Calculated properties

According to r2SCAN, SrBr2 (Pnma) has an atomic volume of 35.2 Å^3/atom. Experimentally, it has a volume of 37.65 Å³/atom (diffraction).